We ran HISS on Ti4RuIrSi4 [No. 12] and found that its theoretical band gap E_g is 0.0 eV. When Ga2NAs [No. 115] is calculated with SCAN0, the theoretical band gap E_g is 1.4 eV. We ran r²SCAN on InGa3As2Sb2 [No. 38] (at 2 GPa) and found that its theoretical band gap E_g is 0.0 eV. When TaNb3C4 [No. 221] is calculated with HSE, the theoretical band gap E_g is 0.0 eV. When Cd3HgZn2Te6 [Cm] (+1% biaxial strain in the (100) plane) is calculated with HISS, the theoretical band gap E_g is 1.7 eV. When Pd2CuSn [No. 139] (-4.5% biaxial strain in the (010) plane, other dimensions held) is calculated with HSE, the theoretical band gap E_g is 0.0 eV. We ran sX-LDA on Ge2Si [No. 141] (+2% biaxial strain in the (110) plane) and found that its theoretical band gap E_g is 0.4 eV. As measured, HfO2 (P21/c) has a band gap of 5.9 eV. We ran HISS on cotunnite hafnium oxide and found that its theoretical band gap E_g is 5.9 eV. We ran MN15 on KRhO2 [P63/mmc] and found that its theoretical band gap E_g is 5.3 eV. When yttrium fluoroselenide [No. 186] (on the lattice of BiSeF) is calculated with rMGGAC, the theoretical band gap E_g is 3.2 eV. When Zn4Se3Te [No. 160] is calculated with B1WC, the theoretical band gap E_g is 1.4 eV. We ran BEEF-vdW on K2MgGeO4 [No. 82] and found that its theoretical band gap E_g is 3.6 eV. When Rb2Cd2F4BrCl [No. 107] is calculated with DD-RSH-CAM, the theoretical band gap E_g is 7.1 eV. We ran DD-RSH-CAM on AgBaIrH6 [No. 216] (on the lattice of NaBaIrH6) and found that its theoretical band gap E_g is 5.5 eV. When SrGeSSe [No. 123] is calculated with HSE, the theoretical band gap E_g is 1.1 eV. When Ti4CN2 [I-4m2] is calculated with GGA-PBEsol, the theoretical band gap E_g is 0.0 eV.